At the GGA-PBEsol level, CuCo7 (P4/mmm) (-1% biaxial strain parallel to (001)) shows a computed band gap of 0.00 eV. According to GGA-PBE, MgGeO3 (C2/m) has a hole mass (harmonic mean over directions) of 2.885 m_e. According to PET-OMAD-S+D3(BJ) (machine-learned potential), In3GaTe2Se2 (P3m1) (-1% biaxial strain parallel to (0001)) has a volume of 28.5 Å³ per atom. At the rev-vdW-DF2 level, K3BaSe2Br (P4/mmm) shows a volume of 41.0 Å³ per atom. According to GFN1-xTB (tight binding), Ga2Al4PAs5 (P3m1) (+1.2% shear strain between [0001] and [1-100]) has an energy relative to the unstrained cell of 0.244 meV/atom and a shear stress of 0.292 GPa. At the r²SCAN level, Cd4S3Se (C2/m) shows a density of 6.157 g/cm³, a mean distance to the nearest neighbour of 2.723 Å, a lattice constant a of 12.95 Å, a lattice constant b of 3.905 Å, a lattice constant c of 6.768 Å and a β of the conventional cell of 100.1 °. According to rVV10, NbV (Pm-3m) has a density of states within about 0.2 eV of the Fermi level of 1.878 states/eV per atom and a mean Fermi velocity of 4.004 10⁵ m/s. At the PET-OMat-S (machine-learned potential) level, TaTi3Si4 (Pmmm) (-1.5% [100] uniaxial strain) shows an energy relative to the unstrained cell of 1.574 meV/atom and a uniaxial stress, positive in tension of -2.227 GPa. At the GGA-PBE level, RhIrO4 (Cmmm) shows a density of states within about 0.2 eV of the Fermi level of 0.547 states/eV per atom. According to GGA-PBEsol, a sheet of HfZrSe4 (uniaxial Δa/a_0 = +3%, with a the shortest lattice vector) has a mean electron effective mass of 0.30 electron masses. According to GGA-PBE, Zr2Si3Ge5 (R3m) (remark: doubtful: the gap is so narrow that the bands may be crossed or inverted) has a computed smallest direct gap of 0.269 eV. According to EAM (force field), TaW6 (Fmmm) (remark: without LO-TO splitting) has a highest zone-center phonon frequency of 231 cm⁻¹. According to PET-OMAD-S (machine-learned potential), B3N2P (Imm2) has a volume of 7.6 Å³ per atom. In the lab, TiCu (P4/mmm) shows a volume of 14.08 Å³/atom (diffraction). At the GGA-PBE level, TiCu (R-3m) shows a volume of 14.7 Å³ per atom. According to GGA-PBEsol, KLaTi2O6 (P4/mmm) has a formation energy of -3.19 eV per atom. At the BLYP level, NbOsO4 (Cmmm) (+1% [100] uniaxial strain) shows a computed band gap of 0.00 eV. According to GGA-PBEsol, Ta2NbC3 (C2/c) has a density of states within about 0.4 eV of the Fermi level of 0.337 states/eV per atom. Measurements on unstrained MoSi2 (I4/mmm) find a volume of 13.42 Å³/atom (diffraction). According to GGA-PBEsol, alpha-MoSi2 (I4/mmm) (+1.6% [110] uniaxial strain) has a volume of 13.5 Å³ per atom. According to MACE-MPA-0 (machine-learned potential), SmRuSi (P4/nmm) has a formation energy of -0.80 eV per atom. According to GGA-PBEsol, Rb2PbO3 (Cmcm) (+1.6% [100] uniaxial strain) has a longest distance from Pb to its first shell of neighbours of 2.194 Å and a mean transverse strain of -0.314 %. In experiments on unstrained LiFePO4 (orthorhombic olivine, Pnma), the saturation moment per atom is 0.6286 μB (single crystal, in a saturating field, 5 K, pulsed-field magnetization). According to LAK, olivine LiFePO4 (+1% biaxial strain parallel to (001)) has a net magnetic moment of 0.57 μB per atom. At the GGA-PBE level, Mg3SSeTe (P3m1) (at 2 GPa) shows a volume of 26.7 Å³ per atom. At the GGA-PBEsol level, Mg3ZnO4 (Pm-3m) shows an energy relative to the R-3m structure of -4.60 meV/atom. At the GGA-PBE level, Ni2Al3 (P-3m1) (on the lattice of Pt2Al3) shows a mean distance to the nearest neighbour of 2.566 Å and a mean distance from the Ni site to its 11 nearest neighbours of 2.686 Å. According to LDA, AuSn8Sb (C222) (+1.5% biaxial strain in the (001) plane) has a density of states within about 0.2 eV of the Fermi level of 0.491 states/eV per atom. At the GGA-PBE level, a sheet of MoS2 (uniaxial Δa/a_0 = +1%, with a the shortest lattice vector) shows an electron affinity of 4.34 eV. According to GGA-PBEsol, TaNbP2 (Imm2) (+0.5% biaxial strain in the (001) plane) has an energy relative to the unstrained cell of 0.836 meV/atom and a mean in-plane stress, positive in tension of 1.836 GPa. According to PET-OMAD-S (machine-learned potential), In5Ga3P3Sb5 (Pm) (-1.2% biaxial strain parallel to (100)) has an energy relative to the unstrained cell of 1.965 meV/atom and a mean in-plane stress, positive in tension of -0.935 GPa. Experimentally, unstrained ZrSiO4 (amorphous) has a band gap of 6.0 eV. At the HSE06@PBE level, ZrSiO4 (Imm2) (on the lattice of GeSiO4) shows a computed band gap of 6.02 eV. At the GGA-PBEsol level, Ba3HfSnO7 (I4mm) shows a formation energy of -2.88 eV per atom. At the GGA-PBE level, TiV2NbO8 (Pmmm) (+1.6% [100] uniaxial strain) shows a volume of 10.8 Å³ per atom. According to GGA-PBEsol, Hg4ZnSeTe4 (I-4) (remark: without LO-TO splitting) has a highest zone-center phonon frequency of 195 cm⁻¹.